Formula & Symmetry & Method & Remark & Result & measured \\
\hline
Na2Ba2V3F12 & P-3, No. 147 & r2SCAN+U & - & largest atomic moment 2.24 μB; magnetisation 0.00 T; lead of parallel spins over the best other order -99.4 meV per magnetic atom & - \\
Ca2NiIrO6 & P21/c, No. 14 & r2SCAN+U & - & largest atomic moment 1.63 μB; magnetisation 0.00 T; lead of parallel spins over the best other order -51 meV per magnetic atom & - \\
K2FeO3 & P21/c & r2SCAN+U & - & largest atomic moment 3.12 μB; magnetisation 0.00 T; lead of parallel spins over the best other order -52 meV per magnetic atom & - \\
CaNpF5 & Cc, No. 9 & r2SCAN meta-GGA & - & largest atomic moment 3.54 μB; magnetisation 0.00 T; lead of parallel spins over the best other order -1 meV per magnetic atom & - \\
Ac2AlTiO6 & Cmmm, No. 65 & r2SCAN+U & - & largest atomic moment 0.65 μB; magnetisation 0.00 T; lead of parallel spins over the best other order -27 meV per magnetic atom & - \\
KFeN & P4/nmm, No. 129 & r2SCAN+rVV10 & - & largest atomic moment 2.65 μB; magnetisation 0.00 T; size of the spin polarisation at Fermi level 0.0 %; lead of parallel spins over the best other order -292.8 meV per magnetic atom & - \\
FeRhPtGa & I-4m2, No. 119 & r2SCAN meta-GGA & - & largest atomic moment 3.37 μB; magnetisation 0.85 T; size of the spin polarisation at Fermi level 10 %; lead of parallel spins over the best other order 60 meV per magnetic atom & - \\
Mn2MoGa & I4/mmm, No. 139 & r2SCAN meta-GGA & - & largest atomic moment 3.51 μB; magnetisation 0.00 T; size of the spin polarisation at Fermi level 0.0 %; lead of parallel spins over the best other order -30.6 meV per magnetic atom & - \\
Rb2KFeF5 & P-421m, No. 113 & r2SCAN+U & - & largest atomic moment 3.45 μB; magnetisation 0.00 T; lead of parallel spins over the best other order -27 meV per magnetic atom & - \\
inverse trirutile Cr2TeO6 & - & r2SCAN+rVV10 & - & largest atomic moment 2.35 μB; magnetisation 0.00 T; lead of parallel spins over the best other order -39 meV per magnetic atom & ordered moment 2.45 μB (powder, for Cr, 4.2 K, neutron diffraction) \\
GdScWO6 & Pna21 & PBE0 & - & largest atomic moment 6.89 μB; magnetisation 0.00 T; lead of parallel spins over the best other order 0.0 meV per magnetic atom & - \\
LiMn2HF4 & I41/amd & r2SCAN+U & - & largest atomic moment 4.18 μB; magnetisation 0.00 T; lead of parallel spins over the best other order -32.9 meV per magnetic atom & - \\
Na4EuSi2Se6 & C2 & DFT (PBE) & - & largest atomic moment 6.84 μB; magnetisation 0.24 T; lead of parallel spins over the best other order 0.0 meV per magnetic atom & - \\
V2BO4 & Fd-3m, No. 227 & r2SCAN+U & - & largest atomic moment 1.68 μB; magnetisation 0.00 T; size of the spin polarisation at Fermi level 0.0 %; lead of parallel spins over the best other order -337 meV per magnetic atom & - \\
KBiV2O6 & I4mm & r2SCAN+U & - & largest atomic moment 0.71 μB; magnetisation 0.00 T; lead of parallel spins over the best other order -9 meV per magnetic atom & - \\
GdCrAlB6 & Imm2, No. 44 & DFT (PBE) & - & largest atomic moment 6.89 μB; magnetisation 0.00 T; size of the spin polarisation at Fermi level 0.0 %; lead of parallel spins over the best other order -10 meV per magnetic atom & - \\
Fe4Co5Ga & C2/m, No. 12 & r2SCAN meta-GGA & - & largest atomic moment 3.07 μB; magnetisation 2.03 T; size of the spin polarisation at Fermi level 83 %; lead of parallel spins over the best other order 172 meV per magnetic atom & - \\
Cs2LiGdI6 & R-3m, No. 166 & DFT (PBE) & - & largest atomic moment 6.91 μB; magnetisation 0.18 T; lead of parallel spins over the best other order 0.0 meV per magnetic atom & - \\
Cs2Rh3Te4 & Fmmm & DFT (PBE) & - & largest atomic moment 0.66 μB; magnetisation 0.00 T; size of the spin polarisation at Fermi level 0.0 %; lead of parallel spins over the best other order -1 meV per magnetic atom & - \\
CaNiRu2B2 & Imma, No. 74 & r2SCAN meta-GGA & - & largest atomic moment 0.28 μB; magnetisation 0.00 T; size of the spin polarisation at Fermi level 0.0 %; lead of parallel spins over the best other order -7 meV per magnetic atom & - \\
CuMnF4 & P21/c & r2SCAN+U & - & largest atomic moment 4.19 μB; magnetisation 0.63 T; lead of parallel spins over the best other order -54 meV per magnetic atom & - \\
U2PN5 & Cmc21 & r2SCAN meta-GGA & - & largest atomic moment 0.92 μB; magnetisation 0.24 T; lead of parallel spins over the best other order 1 meV per magnetic atom & - \\
cubic Co3O4 & - & r2SCAN+rVV10 & - & largest atomic moment 2.33 μB; magnetisation 0.00 T; lead of parallel spins over the best other order -22 meV per magnetic atom & ordered moment 3.4 μB (spinel, for Co, neutron diffraction) \\
Na6Ni3Sn7O20 & P-1, No. 2 & r2SCANh & - & largest atomic moment 1.69 μB; magnetisation 0.05 T; lead of parallel spins over the best other order -1 meV per magnetic atom & - \\
CoNi & P4/nmm, No. 129 & r2SCAN meta-GGA & - & largest atomic moment 2.00 μB; magnetisation 1.41 T; size of the spin polarisation at Fermi level 69 %; lead of parallel spins over the best other order 52 meV per magnetic atom & CoNi (alloy, Fm-3m): ordered moment 1.8 μB (for Co, neutron diffuse scattering); CoNi (Fm-3m): saturation moment per atom 1.2 μB (extrapolated to 0 K and infinite field, magnetic induction) \\
Sr4NiTaO8 & P4/nmm, No. 129 & r2SCAN+U & the magnetic order is undecided & largest atomic moment 1.06 μB; magnetisation 0.00 T; lead of parallel spins over the best other order 0.0 meV per magnetic atom & - \\
LaCoO3 & P-1, No. 2 & HSE06 hybrid DFT & - & largest atomic moment 3.02 μB; magnetisation 0.41 T; lead of parallel spins over the best other order 21 meV per magnetic atom & LaCoO3 (phase not stated): saturation moment per atom 0.14 μB (epitaxial film under tensile strain) \\
Ba2OsMoO6 & Fm-3m & r2SCAN+U & - & largest atomic moment 1.53 μB; magnetisation 0.00 T & - \\
SrCrVO5 & C2/c, No. 15 & r2SCAN+U & - & largest atomic moment 2.26 μB; magnetisation 0.00 T; lead of parallel spins over the best other order -44.6 meV per magnetic atom & - \\
Zr2WNi9 & P-4m2, No. 115 & r2SCAN meta-GGA & - & largest atomic moment 0.65 μB; magnetisation 0.23 T; size of the spin polarisation at Fermi level 7 %; lead of parallel spins over the best other order 87 meV per magnetic atom & - \\
ZrMn6Sn6 & P6/mmm, No. 191 & r2SCAN meta-GGA & - & largest atomic moment 3.63 μB; magnetisation 0.00 T; size of the spin polarisation at Fermi level 0.0 %; lead of parallel spins over the best other order -25 meV per magnetic atom & ordered moment 2.11 μB (powder, for Mn, 2 K, neutron diffraction) \\
BaFeNiSb2 & I-4m2, No. 119 & r2SCAN meta-GGA & - & largest atomic moment 2.81 μB; magnetisation 0.00 T; size of the spin polarisation at Fermi level 0.0 %; lead of parallel spins over the best other order -144 meV per magnetic atom & - \\